Computed values

formula	space group	system	method	result	measured
tetragonal BaPrAlO₄	I4mm	-	PBEsol	computed VBM–CBM gap 0.00 eV	-
monoclinic La₂TaNbO₈	C2	+1.6% biaxial strain in the (100) plane, other dimensions held	GW (G0W0 from HSE06)	computed VBM–CBM gap 6.03 eV	-
orthorhombic Ca₂In	Cmcm	-	PBEsol	mean atomic volume 31.5 Å^3/atom	Ca2In (Pnma): volume = 32.53 Å³/atom (diffraction)
orthorhombic TlInCdGeS₄	I222	-	LDA	computed VBM–CBM gap 0.46 eV	-